Formula & Symmetry & Case & Method & Calculated bandgap [eV] & observed \\
\hline
(010) ordered Mg$_{0.5}$Cd$_{0.5}$O surface & Pmmn & 6.7 Å film & DFT-HSE06 & 2.71 & - \\
(110) Fe$_4$PdNi$_5$ surface & Pmmm & 8.2 Å film & DFT-HSE06 & 0.00 & - \\
(001) YRh$_2$Zn$_4$ surface & P4$_2$/mnm & 10.3 Å film & DFT-r2SCAN & 0.00 & - \\
ordered Cd$_{0.6}$Zn$_{0.4}$S & - & thin film exposing the (100) face, about 8 Å thick ({110} on the underlying cubic axes), with O for the outermost S & sX-LDA & 1.74 & - \\
BeHg$_3$S$_4$ & P$\bar{4}$3m & - & sX-LDA & 1.04 & - \\
(100) InAl$_2$AsSb$_2$ surface & Imm2 & 10.8 Å film & SG4 & 0.72 & - \\
TiIr2 & Fd-3m & - & DFT-r2SCAN & 0.00 & - \\
Al$_2$S$_2$Se & C2/m & 2D form, 1 layer & r²SCAN+D3(BJ) & 2.94 & - \\
KBaHgSb & F-43m & (110) surface, 11.6 Å film & N12-SX & 1.20 & - \\
Ge4SSe3 & P21/m & sheet, 2 layers & GW (G₀W₀@r²SCAN) & 1.96 & GeS0.25Se0.75 (alloy, Pnma): band gap = 1.27 eV (nanostructure, diffuse reflectance) \\
KScSe2 & R3m & - & DFT-HSE06 & 2.40 & - \\
(001) RbKS surface & Pnma & 9.4 Å film & DFT-HSE06 & 2.45 & - \\
In2AlPAs2 & P-3m1 & (10-10) surface, 13.4 Å film & DFT-r2SCAN & 0.00 & - \\
ScSb5Se6Te3 & Cm & sheet, 1 layer & HISS & 1.44 & - \\
ordered Pd$_5$Se$_{0.5}$S$_{0.5}$ & P$\bar{1}$ & - & DFT (LDA) & 0.00 & - \\
(11$\bar{2}$0) ordered Hg$_{0.2}$Zn$_{0.8}$Se$_{0.4}$Te$_{0.6}$ surface & R3m & 6.3 Å film & DFT-HSE06 & 2.30 & - \\